We ran GLLB-SC on Cu2O2Sr in I4_1/amd (+2% biaxial strain in the (110) plane) and found that its computed VBM–CBM gap is 3.23 eV. In the lab, unstrained Cu2O2Sr (I41/amd) shows a band gap of 3.3 eV (298 K).
We ran WC on hexagonal lanthanum sesquioxide in P-3m1 and found that its computed VBM–CBM gap is 3.77 eV. In the lab, it shows a band gap of 6.0 eV (indirect, approximate).
We ran r2SCAN+SOC on ThCoGa4 in Cmcm (-3% uniaxial strain along [001]) and found that its computed VBM–CBM gap is 0.00 eV. Experimentally, unstrained ThCoGa4 (Cmcm) has a band gap of 0 eV (metallic, no gap).
When Ge3P4 in P31c is calculated with PBEsol0, the computed VBM–CBM gap is 1.39 eV.
When Hg2Sb2Te5 in P3m1 (P3m1 order with 43% unlike pairs) is calculated with r2SCAN, the computed VBM–CBM gap is 0.00 eV.
When PbSn in I-4m2 is calculated with PW91, the computed VBM–CBM gap is 0.00 eV.
When Ga2InN3 in Cmc2_1 (-1.5% uniaxial strain along [100]) is calculated with HSE06@PBE, the computed VBM–CBM gap is 1.93 eV.
When columbium carbide in Fm-3m (on the lattice of ZrC) is calculated with revPBE, the computed VBM–CBM gap is 0.00 eV. As measured, unstrained NbC (Fm-3m) has a band gap of 0 eV (a metal, no gap).
When ordered Mg0.5Cd0.5SnO2 in Pm (at 8 GPa) is calculated with PBE+D3(BJ), the computed VBM–CBM gap is 0.32 eV.
We ran GW (G0W0@LDA) on ordered Zr0.5Hf0.5O2 in P4/mmm (at 15 GPa) and found that its computed VBM–CBM gap is 5.22 eV.
When BiCuSeO in P4/nmm (at 7.5 GPa) is calculated with PBEsol, the computed VBM–CBM gap is 0.44 eV. When BiCuSeO (P4/nmm) at ambient pressure is measured, the band gap is 0.82 eV (powder, infrared diffuse reflectance).
We ran revTPSS on InN7Sc6 in R-3m (at 6 GPa) and found that its computed VBM–CBM gap is 0.19 eV.